According to DFT (r2SCAN), W substituting for Nb in YNbO4 in P2/c (1 in 4) has a lattice constant a of 5.111 Å, a lattice constant b of 5.443 Å, a lattice constant c of 5.305 Å, a mean distance from the doped site to its 4 nearest neighbours of 1.910 Å and a change in volume per atom of 0.048 %. According to DFT (PBEsol), Ba2SrTi3O9 in P4mm has a lattice constant a of 3.940 Å and a lattice constant c of 12.01 Å. At the DFT (PBEsol) level, Mo_Nb in ilmenite-type LiNbO3 (site fraction 1/8) shows a lattice constant a of 5.186 Å, a lattice constant c of 14.16 Å, a mean distance from the doped site to its 6 nearest neighbours of 1.982 Å and a change in volume per atom of -0.444 %. At the DFT (PBEsol) level, Cu_Ni (site 6 of 6) in PtNi3Ge2Si2 in Pm (doped with 8.33% copper) shows a lattice constant a of 5.310 Å, a lattice constant b of 3.469 Å, a lattice constant c of 11.61 Å, a mean distance from the doped site to its 10 nearest neighbours of 2.621 Å and a change in volume per atom of 0.693 %. At the DFT (PBEsol) level, LiMnRhO4 in Imma shows a lattice constant a of 5.714 Å, a lattice constant b of 6.070 Å and a lattice constant c of 8.173 Å. According to DFT (PBEsol), Be2Si2As3P in Pm has a lattice constant a of 6.411 Å, a lattice constant b of 3.725 Å and a lattice constant c of 6.454 Å. According to DFT (PBE), Sb_Si (site 4 of 4) in ordered Sn0.2Si0.8C in R3m (site fraction 1/28) has a lattice constant a of 3.207 Å, a lattice constant c of 39.62 Å, a mean distance from the doped site to its 4 nearest neighbours of 2.126 Å and a change in volume per atom of 1.298 %. According to PBE+D3(BJ), HfPtSSe3 in Pm has a lattice constant a of 5.763 Å, a lattice constant b of 3.682 Å, a lattice constant c of 6.043 Å, a density of 8.323 g/cm³, a mean distance to the nearest neighbour of 2.496 Å and a β of the conventional cell of 90.87 °. At the PBE+D3(BJ) level, ordered Bi2Te0.25Se0.75 in P3m1 shows a lattice constant a of 4.211 Å and a lattice constant c of 24.25 Å. At the DFT (PBEsol) level, TaB in Cmcm shows a lattice constant a of 3.265 Å, a lattice constant b of 8.654 Å, a lattice constant c of 3.148 Å, a density of 14.32 g/cm³, a mean distance to the nearest neighbour of 2.136 Å and a shortest distance between two atoms of 1.887 Å. In the lab, it shows a = 3.275, b = 8.66, c = 3.153 Å (on the paper's own axes) and a density of 14 g/cm³ (ceramic, listed as bulk density). According to DFT (PBE), GeSi3C3Sn in P3m1 has a lattice constant a of 3.387 Å and a lattice constant c of 11.51 Å. At the DFT (PBEsol) level, Nb substituting for Ti in TiO in P63/mmc (1 in 18) shows a lattice constant a of 2.751 Å, a lattice constant c of 5.750 Å, a mean distance from the doped site to its 6 nearest neighbours of 2.184 Å and a change in volume per atom of 0.780 %. At the DFT (PBE) level, TaTi3Si4 in Pmmm shows a lattice constant a of 3.595 Å, a lattice constant b of 4.405 Å and a lattice constant c of 7.569 Å. At the DFT (r2SCAN) level, ordered CoGe0.25Si0.75 in R3 shows a lattice constant a of 6.254 Å and a lattice constant c of 7.713 Å. According to DFT (r2SCAN), Sb_Sn in Nb2CSn MAX phase (doped with 25% antimony) has a lattice constant a of 3.291 Å, a lattice constant c of 13.58 Å, a mean distance from the doped site to its 12 nearest neighbours of 3.097 Å and a change in volume per atom of 0.205 %. At the DFT (PBEsol) level, Zn_Ga in ordered In0.5Ga0.5Bi in P-4m2 (doped with 12.5% zinc) shows a lattice constant a of 4.766 Å, a lattice constant c of 4.810 Å, a mean distance from the doped site to its 12 nearest neighbours of 3.374 Å and a change in volume per atom of -0.403 %. According to DFT (r2SCAN), diamond cubic Si in Fd-3m has a lattice constant a of 5.441 Å. When it is measured, a = 5.431 Å (diamond, 298 K). According to r2SCAN+rVV10, Fe_Mo (next to 6 Te) in Mo2SSeTe2 in P3m1 (site fraction 1/8) has a lattice constant a of 3.379 Å, a lattice constant c of 13.48 Å, a mean distance from the doped site to its 6 nearest neighbours of 2.649 Å and a change in volume per atom of -0.382 %. At the DFT (PBE) level, Sn_As in LiBeAs in P4/nmm (site fraction 1/8) shows a lattice constant a of 3.753 Å, a lattice constant c of 6.372 Å, a mean distance from the doped site to its 4 nearest neighbours of 2.517 Å and a change in volume per atom of 2.434 %. According to DFT (r2SCAN), Ge_Al (next to 5 Al and 1 As) in Al6As in R-3m (doped with 2.08% germanium) has a lattice constant a of 8.221 Å, a lattice constant c of 17.83 Å, a mean distance from the doped site to its 6 nearest neighbours of 2.599 Å and a change in volume per atom of -0.102 %. According to DFT (PBEsol), ordered Si0.375Ge0.625 in Pmm2 (+0.75% in-plane biaxial strain, (100)-oriented (pseudocubic {110})) has a lattice constant a of 3.943 Å, a lattice constant b of 7.968 Å and a lattice constant c of 5.616 Å. At the DFT (PBE) level, Pt_Co in P2-NaCoO2 (site fraction 1/8) shows a lattice constant a of 2.971 Å, a lattice constant c of 10.52 Å, a mean distance from the doped site to its 6 nearest neighbours of 2.044 Å and a change in volume per atom of 3.572 %. According to DFT (PBE), P_Si in ordered Si0.5Ge0.5 in P3m1 (site fraction 1/18) has a lattice constant a of 3.945 Å, a lattice constant c of 6.513 Å, a mean distance from the doped site to its 4 nearest neighbours of 2.413 Å and a change in volume per atom of 0.044 %. At the PBE+D3(BJ) level, W3MoSe6Te2 in P3m1 shows a lattice constant a of 3.333 Å and a lattice constant c of 26.02 Å. According to DFT (PBE), Zn_Al in cubic Pt3Al (site fraction 1/8) has a lattice constant a of 3.918 Å, a mean distance from the doped site to its 12 nearest neighbours of 2.784 Å and a change in volume per atom of 0.073 %. At the DFT (r2SCAN) level, Hf2Si3C5 in P3m1 shows a lattice constant a of 3.268 Å and a lattice constant c of 13.54 Å. At the DFT (PBEsol) level, ordered Hf0.5Zr0.5C in P4/mmm shows a lattice constant a of 3.280 Å, a lattice constant c of 4.637 Å, a density of 9.777 g/cm³, a mean distance to the nearest neighbour of 2.319 Å and a shortest distance between two atoms of 2.319 Å. At the DFT (r2SCAN) level, Ga2AsSb in P3m1 shows a lattice constant a of 4.163 Å, a lattice constant c of 6.876 Å, a density of 5.409 g/cm³, a mean distance to the nearest neighbour of 2.513 Å and a shortest distance between two atoms of 2.467 Å. At the DFT (r2SCAN) level, Ge_P (site 1 of 4) in PtSn3P2 in P1 (doped with 25% germanium) shows a lattice constant a of 5.422 Å, a lattice constant b of 6.124 Å, a lattice constant c of 8.940 Å, a mean distance from the doped site to its 4 nearest neighbours of 2.594 Å and a change in volume per atom of 1.539 %. At the DFT (PBE) level, InAlO3 in C2/m shows a lattice constant a of 13.03 Å, a lattice constant b of 3.196 Å and a lattice constant c of 5.979 Å. According to DFT (PBEsol), Zn_Pd in HfPdSi in Pnma (site fraction 1/8) has a lattice constant a of 6.515 Å, a lattice constant b of 3.870 Å, a lattice constant c of 7.529 Å, a mean distance from the doped site to its 12 nearest neighbours of 2.810 Å and a change in volume per atom of -0.003 %. According to DFT (PBE), a sheet of PbSnO2 has a lattice constant a of 3.941 Å, a mean distance to the nearest neighbour of 2.291 Å, a height between the outermost atoms of 2.388 Å and a mean distance from Pb to its 4 nearest neighbours of 2.331 Å.